First-principles data

We ran DFT (PBE) on orthorhombic B5N2As3 (Imm2, no. 44) and found that its unit-cell parameter a is 3.094 Å, its lattice parameter b is 15.29 Å, its unit-cell edge length c is 4.384 Å, its calculated density is 4.915 g/cm³, its average distance from each atom to its closest neighbor is 1.759 Å and its shortest B nearest-neighbour distance is 1.579 Å.
Measurements on AuMg (CsCl type (B2), Pm-3m) at ambient pressure find a = 3.266 Å. We ran DFT (PBEsol) on CsCl-type AuMg (under 5 GPa) and found that its unit-cell parameter a is 3.205 Å, its calculated density is 11.16 g/cm³, its average distance from each atom to its closest neighbor is 2.775 Å, its shortest Au nearest-neighbour distance is 2.775 Å, its longest Au–neighbour distance in the first coordination sphere is 2.775 Å and its relative volume change is -4.675 %.
In the lab, Li2GeO3 (Cmc21) shows a = 9.634, b = 5.481, c = 4.843 Å (diffraction, on the paper's own axes). In the lab, unstrained Li2GeO3 (Cmc21) shows a density of 3.5 g/cm³ (single crystal, 293 K, ultrasonic velocity). When orthorhombic Li2GeO3 (Cmc21, no. 36) ((010) in-plane biaxial strain of +1%) is calculated with DFT (PBE), the unit-cell parameter a is 9.789 Å, the lattice parameter b is 5.490 Å, the unit-cell edge length c is 4.981 Å, the calculated density is 3.338 g/cm³, the average distance from each atom to its closest neighbor is 1.829 Å and the shortest O nearest-neighbour distance is 1.739 Å.
We ran DFT (r2SCAN) on hexagonal GaTi6Sb (P-6m2, no. 187) (under 2.5 GPa) and found that its unit-cell parameter a is 5.746 Å, its unit-cell edge length c is 4.661 Å, its calculated density is 5.965 g/cm³, its average distance from each atom to its closest neighbor is 2.853 Å, its shortest Sb nearest-neighbour distance is 2.865 Å and its longest Sb–neighbour distance in the first coordination sphere is 2.873 Å.
When monoclinic Ni7PtSi8 (Cm, no. 8) (under 5 GPa) is calculated with DFT (PBE), the unit-cell parameter a is 11.27 Å, the lattice parameter b is 6.681 Å, the unit-cell edge length c is 5.223 Å, the calculated density is 7.012 g/cm³, the average distance from each atom to its closest neighbor is 2.286 Å and the shortest Si nearest-neighbour distance is 2.257 Å.
We ran rev-vdW-DF2 on orthorhombic SSeI4 (Cmmm, no. 65) and found that its unit-cell parameter a is 10.96 Å, its lattice parameter b is 11.07 Å, its unit-cell edge length c is 3.832 Å, its calculated density is 4.418 g/cm³, its average distance from each atom to its closest neighbor is 2.774 Å and its shortest I nearest-neighbour distance is 2.729 Å.
When B3PAsSb (P3m1) is calculated with DFT (PBEsol), the unit-cell parameter a is 3.430 Å, the unit-cell edge length c is 8.437 Å, the calculated density is 5.023 g/cm³ and the average distance from each atom to its closest neighbor is 2.043 Å.
In the lab, CsBr (CsCl type (B2), Pm-3m) at ambient pressure shows a = 4.29 Å (298 K). In the lab, CsBr (CsCl type, Pm-3m) at ambient pressure shows a density of 4.44 g/cm³ (293 K). We ran DFT (r2SCAN) on CsCl-type CsBr (under 2 GPa) and found that its unit-cell parameter a is 4.185 Å, its calculated density is 4.823 g/cm³, its average distance from each atom to its closest neighbor is 3.624 Å, its shortest Cs nearest-neighbour distance is 3.624 Å, its longest Cs–neighbour distance in the first coordination sphere is 3.624 Å and its relative volume change is -9.451 %.
When CsScMnF6 (Imma) is calculated with PBE+U, the unit-cell parameter a is 7.700 Å, the lattice parameter b is 7.833 Å and the unit-cell edge length c is 11.05 Å.
When SnPtS2Te2 (Cm) is calculated with DFT (PBEsol), the unit-cell parameter a is 13.11 Å, the lattice parameter b is 7.570 Å, the unit-cell edge length c is 7.756 Å, the calculated density is 6.762 g/cm³, the average distance from each atom to its closest neighbor is 2.531 Å and the β (conventional cell) is 126.1 deg.
Experimentally, TiEuO3 (cubic perovskite, Pm-3m) at ambient pressure has a = 3.904 Å. Experimentally, TiEuO3 (perovskite type, Pm-3m) at ambient pressure has a density of 6.952 g/cm³ (X-ray cell volume). We ran DFT (PBEsol) on cubic TiEuO3 (Pm-3m, no. 221) (under 6 GPa) and found that its unit-cell parameter a is 3.841 Å, its calculated density is 7.260 g/cm³, its average distance from each atom to its closest neighbor is 2.080 Å, its shortest Eu nearest-neighbour distance is 2.716 Å, its longest Eu–neighbour distance in the first coordination sphere is 2.716 Å and its relative volume change is -2.858 %.
We ran DFT (PBE) on monoclinic Zr2Hf3C2N3 (Cm, no. 8) ((100) in-plane biaxial strain of +1.5%) and found that its unit-cell parameter a is 10.76 Å, its lattice parameter b is 3.307 Å, its unit-cell edge length c is 8.110 Å, its calculated density is 10.42 g/cm³, its average distance from each atom to its closest neighbor is 2.287 Å and its shortest Zr nearest-neighbour distance is 2.307 Å.
In the lab, unstrained HfO2 (phase not stated) shows a density of 10.108 g/cm³ (X-ray diffraction). We ran DFT (PBEsol) on HfO2 (P42/nmc) (-1% uniaxial strain along [001]) and found that its unit-cell parameter a is 3.569 Å, its unit-cell edge length c is 5.093 Å, its calculated density is 10.78 g/cm³, its average distance from each atom to its closest neighbor is 2.071 Å, its shortest Hf nearest-neighbour distance is 2.071 Å and its longest Hf–neighbour distance in the first coordination sphere is 2.328 Å.
In experiments on ZnGeN2 (Pna21), a = 6.45, b = 5.462, c = 5.193 Å (ordered orthorhombic, wurtzite-derived, powder X-ray diffraction, on the paper's own axes). When orthorhombic ZnGeN2 (Pna21) is calculated with DFT (PBE), the unit-cell parameter a is 5.518 Å, the lattice parameter b is 6.500 Å, the unit-cell edge length c is 5.254 Å, the calculated density is 5.853 g/cm³ and the average distance from each atom to its closest neighbor is 1.925 Å.
As measured, MnNaF4 (P21/c) has a = 5.736, b = 4.892, c = 5.748 Å (single crystal, single-crystal X-ray diffraction, on the paper's own axes). We ran PBE+U on monoclinic MnNaF4 (P21/c, no. 14) and found that its unit-cell parameter a is 5.865 Å, its lattice parameter b is 4.996 Å, its unit-cell edge length c is 5.895 Å and its β (conventional cell) is 108.7 deg.
When rhombohedral Sn2Cu3Ni3 (R-3m, no. 166) is calculated with DFT (PBE), the unit-cell parameter a is 4.250 Å, the unit-cell edge length c is 21.10 Å, the calculated density is 9.117 g/cm³, the average distance from each atom to its closest neighbor is 2.590 Å, the shortest Sn nearest-neighbour distance is 2.584 Å and the longest Sn–neighbour distance in the first coordination sphere is 3.054 Å.
Experiment gives unstrained Hf0.5Ti0.5O2 (Pbcn) a density of 7.21 g/cm³. When orthorhombic ordered Hf0.5Ti0.5O2 (Pmmm, no. 47) (+0.75% [010] uniaxial strain) is calculated with DFT (r2SCAN), the unit-cell parameter a is 3.090 Å, the lattice parameter b is 6.699 Å, the unit-cell edge length c is 6.689 Å, the calculated density is 6.963 g/cm³, the average distance from each atom to its closest neighbor is 2.004 Å and the shortest O nearest-neighbour distance is 1.979 Å.
We ran r2SCAN+rVV10 on monoclinic ordered GeS0.25Te0.75 (Pm, no. 6) and found that its unit-cell parameter a is 4.310 Å, its lattice parameter b is 4.081 Å, its unit-cell edge length c is 11.90 Å, its calculated density is 5.623 g/cm³, its average distance from each atom to its closest neighbor is 2.672 Å and its β (conventional cell) is 95.67 deg.
We ran DFT (PBE) on GeSi5C6 (P3m1) (-3% biaxial strain in the (0001) plane) and found that its unit-cell parameter a is 3.028 Å, its unit-cell edge length c is 15.42 Å, its calculated density is 3.865 g/cm³, its average distance from each atom to its closest neighbor is 1.868 Å, its shortest C nearest-neighbour distance is 1.862 Å and its longest C–neighbour distance in the first coordination sphere is 1.993 Å.
When monoclinic ordered Co3As0.5P0.5 (C2, no. 5) is calculated with DFT (PBEsol), the unit-cell parameter a is 12.45 Å, the lattice parameter b is 4.380 Å, the unit-cell edge length c is 8.774 Å, the calculated density is 8.777 g/cm³, the average distance from each atom to its closest neighbor is 2.230 Å and the β (conventional cell) is 133.4 deg.
Experimentally, ZrPbO3 (Amm2) has a = 4.134, b = 5.89, c = 5.897 Å (diffraction, on the paper's own axes). Experimentally, ZrPbO3 (Pbam) has a density of 8.3 g/cm³. When orthorhombic ZrPbO3 (Amm2, no. 38) is calculated with DFT (PBEsol), the unit-cell parameter a is 4.118 Å, the lattice parameter b is 5.864 Å, the unit-cell edge length c is 5.995 Å, the calculated density is 7.947 g/cm³, the average distance from each atom to its closest neighbor is 2.097 Å and the shortest Pb–X distance (X any atom) is 2.356 Å.
When tetragonal RuCuBaAs2 (I-4m2, no. 119) is calculated with DFT (r2SCAN), the unit-cell parameter a is 4.097 Å, the unit-cell edge length c is 12.73 Å, the calculated density is 7.023 g/cm³, the average distance from each atom to its closest neighbor is 2.635 Å, the shortest Ru nearest-neighbour distance is 2.431 Å and the longest Ru–neighbour distance in the first coordination sphere is 2.431 Å.
We ran DFT (PBEsol) on tetragonal ordered GaAs0.5Sb0.5 (P-4m2, no. 115) (under 1 GPa) and found that its unit-cell parameter a is 4.161 Å, its unit-cell edge length c is 11.69 Å, its calculated density is 5.516 g/cm³, its average distance from each atom to its closest neighbor is 2.529 Å, its shortest Ga nearest-neighbour distance is 2.485 Å and its longest Ga–neighbour distance in the first coordination sphere is 2.601 Å.
We ran DFT (PBEsol) on orthorhombic Cd3PBi (Cmme, no. 67) (under 2 GPa) and found that its unit-cell parameter a is 7.519 Å, its lattice parameter b is 10.56 Å, its unit-cell edge length c is 6.255 Å, its calculated density is 7.722 g/cm³, its average distance from each atom to its closest neighbor is 2.664 Å and its shortest Bi nearest-neighbour distance is 2.986 Å.